Cu₂ZnGeSe₂S₂ (space group Pmn2₁) / HSE06 / calculated band gap 1.45 eV; vs experimental value: Cu2ZnGeSe2S2 (alloy, I-4): band gap 1.69 eV (film, external quantum efficiency edge)
Li₂MgTi₃O₈ (space group P2₁3) / HSE06 / calculated band gap 5.07 eV
Ga₂SiTe (space group P-4m2) / PBEsol / calculated band gap 0.20 eV
La₅RhSb₄ (space group P4/nmm) / r2SCAN+rVV10 / calculated band gap 0.00 eV
Na₅TaWSe₈ (space group P-4) / HSE06 / calculated band gap 1.81 eV
Cd2(SH)SBr (space group P21/m) / HSE06 / calculated band gap 2.96 eV
RbZnAlF₆ (space group Pnma) / DD-RSH-CAM with spin-orbit coupling / calculated band gap 12.39 eV
In₂HfN₂ (space group P-3m1) / r2SCAN / calculated band gap 0.79 eV
Ba₄Sr₂Ti₂V₃O₁₆ (space group I4/mmm) / r2SCAN / calculated band gap 0.00 eV
Mg₄CdIn₂Ga₄O₈(PO₄)₄ (space group C2/m) / HSE06 / calculated band gap 4.40 eV
C2O5F2 (space group P41212) / DD-RSH-CAM / calculated band gap 11.79 eV
NaZnInS₃ (space group R3m) / HSE06 / calculated band gap 3.08 eV
KSc9Mg9B30 (space group P31m) / LDA / calculated band gap 0.00 eV
Ti₈Ge₁₆O₄₇Se (space group P1) / HSE06 / calculated band gap 3.89 eV
alpha-NaTiO(PO₄) / HSE06 / calculated band gap 4.92 eV
tin monotelluride (space group Pnma) / rev-vdW-DF2 / calculated band gap 0.00 eV; vs experimental value: SnTe (rock-salt, Fm-3m): band gap 0.3 eV (0 K, direct)
AlGeTaO₆ (space group P4₂nm) / r2SCAN / calculated band gap 2.65 eV
Bi₂SeS₂ (space group Pnma) / G0W0 with spin-orbit coupling / calculated band gap 1.25 eV
CsGaGe4Se10 (space group I-4) / DD-RSH-CAM with spin-orbit coupling / calculated band gap 3.87 eV
Hf₁₀Ta₆C₁₅ (space group Im-3m) / r2SCAN / calculated band gap 0.00 eV
RbY₂AsTe₂ (space group P-3m1) / HSE06 / calculated band gap 0.60 eV
Cu₃Be₂B₃Te₈ (space group Pc) / DD-RSH-CAM with spin-orbit coupling / calculated band gap 1.57 eV
Mo₅N₆ (space group P6₃/mcm) / HSE06 / calculated band gap 0.00 eV
GaTeI (space group Pnnm) / HSE06 / calculated band gap 2.37 eV
scandium sesquisulfide (space group P2₁/m) / r2SCAN+rVV10 / calculated band gap 1.20 eV; vs experimental value: Sc2S3 (Fddd): band gap 2.8 eV
AgRhS₂ (space group R-3m) / r2SCAN+rVV10 / calculated band gap 0.90 eV
BaAgAsS₃ (space group P2₁3) / HSE06 / calculated band gap 3.51 eV
CaYMgTaO₆ (space group Pc) / HSE06 / calculated band gap 6.03 eV
Ba₄Ga₂HfTeO₁₂ (space group R-3m) / HSEsol / calculated band gap 3.01 eV
AsTe3 (space group P-1) / r2SCAN+rVV10 / calculated band gap 0.15 eV
AgMo₂O₆ (space group Pm) / r2SCAN / calculated band gap 0.00 eV
BCN (space group Cc) / HSE06 / calculated band gap 1.83 eV